| Formula | Space group | Method | Result | expt. |
|---|---|---|---|---|
| tetragonal BeInAlSe₄ | I-4 | DFT (PBEsol) | shear modulus (Hill average) 25.22 GPa; Young's modulus (Hill average) 63.64 GPa; elastic constant C11 65.09 GPa; elastic constant C12 30.65 GPa; elastic constant C13 35.94 GPa; elastic constant C33 66.21 GPa | - |
| cubic SrCaAu₂ | Fm-3m | PET-MAD-S 1.6 (machine-learned potential) | formation energy -0.8 eV/atom | - |
| cubic LiScAuAl | F-43m | mBJ | electron effective mass 0.89 m_e | - |
| orthorhombic LAO (LaAlO₃) | Imma | DFT (PBEsol) | calculated band gap 3.7 eV | LaAlO3 (R-3c): band gap 5.6 eV (single crystal, optical measurement) |